Calculated properties

| Compound | Space group | System | Theory | Remark | Result | lab value |
|---|---|---|---|---|---|---|
| GdNiAs | P63/mmc | - | PBEsol+U | - | D(E) averaged from about 0.2 eV below to about 0.2 eV above E_F 0.386 states/eV per atom; spin polarisation near the Fermi level 40.08 %; maximum atom-resolved spin moment 6.937 Bohr magnetons | - |
| cubic barium disilicide | - | (001) in-plane biaxial strain of -1.2% | PET-OMat-S (machine-learned potential) | - | total energy per atom referenced to zero strain 1.518 meV atom⁻¹; mean biaxial stress (tension positive) -0.833 GPa | - |
| Y₃AgGa₂ | #123 | same cell size and shape as Sc₃AgGa₂ | HSE06 | - | D(E) averaged from about 0.2 eV below to about 0.2 eV above E_F 0.416 states/eV per atom | - |
| RhPt3 | Pm-3m | - | SevenNet-0 (machine-learned potential) | - | lowest zone-center optical phonon frequency (negative if imaginary) 66.84 cm^-1 | - |
| ZrIn₂ | #70 | - | MACE-MPA-0 (machine-learned potential) | - | ΔE_f -0.2 eV per atom | ZrIn2 (I41/amd): formation enthalpy = -114.6 kJ/mol (298 K, drop solution calorimetry in liquid aluminium) |
| SrGaSi | #47 | - | PBEsol | - | ΔE_f -0.5 eV per atom | - |
| Ta₂W₂CN₃ | #6 | - | rMS-RPBEl | doubtful: it includes the strain energy of another functional's geometry | ΔE_f -0.5 eV per atom | - |
| TiNiCu₂ | #129 | - | MACE-MPA-0 (machine-learned potential) | - | bulk modulus 145 GPa | - |